DFT results

[SCC-DFTB (tight binding)] body-centered cubic silver: volume per atom = 19 Å³/atom [lab value: Ag (Fm-3m): volume 17.05 Å³/atom (293 K, diffraction)]